First-principles data

BaN2 in C2/c, (10-1) surface; DFT-PBEsol; work function φ: 1.7 eV
Sn3Fe2Mn in Cmmm, (010) surface plane; DFT-r2SCAN; work function φ: 4.4 eV
GaCoFe4 in P4/mmm, (103) surface plane; DFT-r2SCAN; work function φ: 4.7 eV
Ti5In4Ga in P4/mmm, (111) surface; DFT-r2SCAN; work function φ: 4.0 eV
ZnRu5Si4 in R-3m, (0001) surface plane; DFT-r2SCAN; work function φ: 4.3 eV
GaMn6ZrGe5 in P-6m2, (0001) surface plane; DFT-r2SCAN; work function φ: 5.0 eV
MgBaSi in P4/nmm, (001) surface plane; DFT-r2SCAN; work function φ: 1.6 eV
Ti5Si3 in P63/mcm, (10-12) surface; DFT-r2SCAN; work function φ: 4.1 eV [measured: Ti5Si3 (P63/mcm): work function 3.71 eV]
Zr2MgH6 in P-3m1, (01-11) surface plane; DFT-r2SCAN; work function φ: 3.2 eV
Zn2Ti3 in I4/mmm, (103) surface plane; DFT-r2SCAN; work function φ: 3.8 eV
Co4TaTi5 in P4/mmm, (110) surface plane; DFT-r2SCAN; work function φ: 4.2 eV
Ni2La2Ge in Immm, (001) surface plane, spin-unpolarized; DFT-r2SCAN; work function φ: 2.0 eV
Cu2PdTi2 in P4/nmm, (111) surface plane; DFT-r2SCAN; work function φ: 4.2 eV
Bi2Mg2La in P-3m1, (0001) surface plane; DFT-r2SCAN; work function φ: 3.0 eV
Al2Ta3Si4 in Fddd, (131) surface plane; DFT-r2SCAN; work function φ: 4.5 eV
Ni5Sc in P6/mmm, (30-31) surface plane; DFT-r2SCAN; work function φ: 4.2 eV
NiSc3C4 in Immm, (001) surface plane, spin-unpolarized; DFT-r2SCAN; work function φ: 1.9 eV
HoTiSi in P4/nmm, (001) surface; DFT-r2SCAN; work function φ: 2.8 eV
Al6Fe in Cmcm, (201) surface plane, spin-unpolarized; DFT-r2SCAN; work function φ: 4.2 eV
Co5SiB2 in I4/mcm, (112) surface plane; DFT-r2SCAN; work function φ: 4.4 eV
NiMnAs in Pnma, (101) surface plane; DFT-r2SCAN; work function φ: 4.1 eV
Al6MoNb in P4/mmm, (112) surface plane; DFT-r2SCAN; work function φ: 4.4 eV
VTiP in Pnma, (101) surface plane; r2SCAN+rVV10; work function φ: 3.9 eV
Y6Ni2Rh in Immm, (310) surface, no spin; DFT-r2SCAN; work function φ: 3.2 eV
bcc iron, (110) surface plane; DFT-r2SCAN; work function φ: 4.9 eV [measured: work function 5.12 eV ((110) face)]
Y3ZnIn2 in P-3m1, (12-34) surface; DFT-r2SCAN; work function φ: 3.4 eV
PtIrLuSi2 in P4/nmm, (101) surface plane; DFT-r2SCAN; work function φ: 3.9 eV
NiTc in I41/amd, (111) surface plane, spin-unpolarized; DFT-r2SCAN; work function φ: 4.5 eV
Ca2Pd3Cu in R-3m, (12-32) surface; DFT-r2SCAN; work function φ: 3.4 eV
trirutile VTa2O6, (110) surface plane; DFT-r2SCAN; work function φ: 4.2 eV
WYC2 in Pnma, (102) surface plane; DFT-r2SCAN; work function φ: 3.3 eV
Ti3Si2 in P4/mbm, (100) surface plane; DFT-r2SCAN; work function φ: 3.9 eV